[r²SCAN] Ba2MgS2Br2 (I4/mmm), (100) plane strained biaxially by +1%: low-frequency dielectric constant = 14.3
[GGA-PBEsol] SrAg2PbCl6 (R-3), at 4.5 GPa (remark: without LO-TO splitting): highest-frequency Γ mode without LO–TO splitting = 258 cm-1
[r2SCAN+rVV10+SOC] Ba4Cl3FAt4 (I-42m): formation energy from the elements = -2.51 eV per atom
[HSE] Ti4NiPd (Cmmm): compression modulus = 156 GPa
[RPA@r2SCAN] HfOsIrAl (F-43m): formation energy from the elements = -0.85 eV per atom
[HSE] K2YO6Br (Fm-3m), in the unit cell of K2YO6I: calculated Eg^dir = 2.056 eV
[r²SCAN] LaRuSn3 (I4mm): ρ(300 K) = 28.4 μΩ cm
[HSE] AgCdSeF (P4/nmm): calculated band-gap energy = 0.00 eV
[PBEsol+DMFT] Cr3N (P-6m2), in the unit cell of Co3N: largest local d moment surviving at long times in the paramagnet = 0.484 Bohr magnetons, largest instantaneous d-shell moment m_inst = 2.066 Bohr magnetons, ratio of the quasiparticle effective mass to the band mass = 1.415
[HSE] Sr2NbO4 (I4/mmm), external pressure of 20 GPa: DOS within ~0.2 eV of EF = 0.252 states/eV per atom
[PBEsol+SOC] PrSF (P4/nmm): magnetic moment per atom = 0.65 μB/atom
[r²SCAN] TiIrCoAl (F-43m), at 4 GPa: volume per atom = 13.2 Å³/atom
[HSE] TiRh2Al3 (P4/mmm), (001) plane strained biaxially by +1.5%: calculated band-gap energy = 0.00 eV
[optPBE-vdW] MoAs2 (C2/m), external pressure of 10 GPa: volume per atom = 16.5 Å³/atom [experiment: MoAs2 (C2) at ambient pressure: volume = 16.77 Å³/atom (diffraction)]
[HSE] Zn3Se2Te (Imm2): mass density = 5.330 g cm⁻³, average nearest-neighbor distance ⟨dNN⟩ = 2.498 Å, lattice parameter along the a axis = 4.142 Å, unit-cell edge length b = 12.41 Å, c-axis length = 5.838 Å, average nearest-neighbor distance at the 4-coordinate Zn site = 2.535 Å
[PET-MAD-S 1.6 (machine-learned potential)] CsK3H3Br (Pmmm): shear modulus (VRH average) = 6.84 GPa, VRH Young's modulus = 17.46 GPa, highest Γ-point phonon frequency of the simulation cell = 702.4 cm-1, ν_VRH = 0.277, vL (polycrystal) = 3.061 km s⁻¹, transverse wave speed cT in a polycrystalline solid = 1.701 km s⁻¹
[GGA-PBEsol] CdSb2 (I4122), (110) plane strained biaxially by -1.5%: minimum optical phonon frequency ω_min at the Γ point (imaginary modes negative) = 29.79 cm-1
[r²SCAN] HfRuCoGa (F-43m) (remark: without LO-TO splitting): highest-frequency Γ mode without LO–TO splitting = 230 cm-1
[r²SCAN] TiSi3C4 (R3m), external pressure of 16 GPa: volume change = -6.535 %
[LDA] KNa2TlBrCl3 (Pm), +3% biaxial strain in the (001) plane, other dimensions held: calculated Eg^dir = 3.515 eV
[rMS-RPBEl] BaZn2PtAu (I4mm): DOS within ~0.2 eV of EF = 0.428 states/eV per atom
[BLYP] BeZn3S4 (I-42m): mh* (harmonic average over directions) = 0.441 m₀
[r²SCAN] Ti10CdIn (C2/m), ε_[100] = -3%, uniaxial (remark: without LO-TO splitting): highest-frequency Γ mode without LO–TO splitting = 268 cm-1
[PET-MAD-S 1.6 (machine-learned potential)] Mg4AuCu (I422): minimum optical phonon frequency ω_min at the Γ point (imaginary modes negative) = 105.5 cm-1